Calculated properties

Within PBE+U, Bi2Eu5Si2 in Cmce, no. 64 is found to have a volume of 32.9 Å³ per atom.
Ge9Si in R3m, no. 160 (-1% [11-20] uniaxial strain) was studied in MACE-MPA-0 (machine-learned potential), where its volume equals 22.9 Å³ per atom.
CoPd2NiGe4 in Pm (-1% biaxial strain in the (001) plane) was studied in PBEsol, where its volume equals 14.2 Å³ per atom.
Within PBE, normal spinel Mg2TiO4 in Fd-3m is found to have a volume of 10.8 Å³ per atom.
Within PBEsol, C5MoZr4 in R-3m, no. 166 is found to have a volume of 12.1 Å³ per atom.
C2Na2Pd in P-3m1, no. 164 ((0001) biaxial strain, ε = -2%) was studied in PBEsol, where its volume equals 17.3 Å³ per atom.
AlInO6Sc2 in R3, no. 146 ((0001) biaxial strain, ε = +2%) was studied in SevenNet-0 (machine-learned potential), where its volume equals 11.6 Å³ per atom.
B1 zinc monoxide (+1% [110] uniaxial strain) was studied in SevenNet-l3i5+D3(BJ) (machine-learned potential), where its volume equals 10.0 Å³ per atom. Experiment gives unstrained ZnO (P63mc) a volume of 11.90 Å³/atom (293 K, diffraction).
Within MACE-MPA-0+D3(BJ) (machine-learned potential), GaAlN2 in P3m1 is found to have a volume of 11.0 Å³ per atom.
Within LDA, HgSSeZn in R3m, no. 160 ((0001) biaxial strain, ε = +3%) is found to have a volume of 23.9 Å³ per atom.
tetragonal anhydrous beryllium sulfate was studied in PBE, where its volume equals 12.3 Å³ per atom. When it is measured, the volume is 11.59 Å³/atom (diffraction).
Within PBEsol, InGaAsSb in Pmm2 (-3% biaxial strain in the (001) plane) is found to have a volume of 27.5 Å³ per atom.